Computed values

Ni₃V₂O₈ [Cmce, orthorhombic] was studied in PBEsol, where its highest Gamma-point phonon wavenumber of the calculated cell equals 813.6 cm^-1 and its maximum local spin moment equals 1.485 Bohr magnetons. In experiments on Ni3V2O8 (Cmce), the ordered moment is 2.4 μB (single crystal, for Ni, 0.1 K, single-crystal neutron diffraction).
LiCuGa2S4 [I-4] was studied in PBEsol, where its highest Gamma-point phonon wavenumber of the calculated cell equals 412.6 cm^-1.
MnCoRuSn [Pmmm, orthorhombic] was studied in MACE-MPA-0 (machine-learned potential), where its highest Gamma-point phonon wavenumber of the calculated cell equals 261.8 cm^-1 and its ΔE_mix vs. P4/mmm MnCo₂Sn and P4/mmm MnRu₂Sn equals 32.56 meV atom⁻¹.
PdCd₂Ga [Fmmm, orthorhombic] was studied in PET-OMat-S (machine-learned potential), where its highest Gamma-point phonon wavenumber of the calculated cell equals 179.8 cm^-1.
Within SevenNet-0 (machine-learned potential), Cs₂Rb₂HFBr₂ [P2/m, monoclinic] is found to have a highest Gamma-point phonon wavenumber of the calculated cell of 625.8 cm^-1.
Ni4InSn7 [P-43m] was studied in PBEsol, where its highest Gamma-point phonon wavenumber of the calculated cell equals 191.0 cm^-1.
Within PET-OMat-S (machine-learned potential), HfFeS₂ [P3̄1m, trigonal] (remark: not the ground state) is found to have a highest Gamma-point phonon wavenumber of the calculated cell of 390.6 cm^-1.
Within PET-OMat-S (machine-learned potential), Sn₇Ge [I4̄2m, tetragonal] is found to have a highest Gamma-point phonon wavenumber of the calculated cell of 144.6 cm^-1 and a ΔE_mix vs. I41/amd Sn and I41/amd Ge of 2.317 meV atom⁻¹.
cubic BaF₂ [Fm3̄m, cubic] was studied in PET-MAD-S 1.6+D3(BJ) (machine-learned potential), where its highest Gamma-point phonon wavenumber of the calculated cell equals 320.6 cm^-1.
Within PET-MAD-S 1.6 (machine-learned potential), RbNaBr₂ [P4/nmm, tetragonal] is found to have a highest Gamma-point phonon wavenumber of the calculated cell of 215.4 cm^-1.
Within MACE-MPA-0 (machine-learned potential), Mg₂NiO₃ [Immm, orthorhombic] (-0.5% [100] uniaxial strain) is found to have a highest Gamma-point phonon wavenumber of the calculated cell of 516.7 cm^-1, a ΔE vs. the undeformed cell of 0.206 meV atom⁻¹ and a tension-positive uniaxial stress of -1.377 GPa.
Within r²SCAN, Sr₂Pd₂Mn₂Si₃Ge [C2, monoclinic] (remark: doubtful) is found to have a highest Gamma-point phonon wavenumber of the calculated cell of 308.7 cm^-1 and a ΔE_mix vs. I4̄m2 SrPdMnGe₂ and I4̄m2 SrPdMnSi₂ of -1.111 meV atom⁻¹.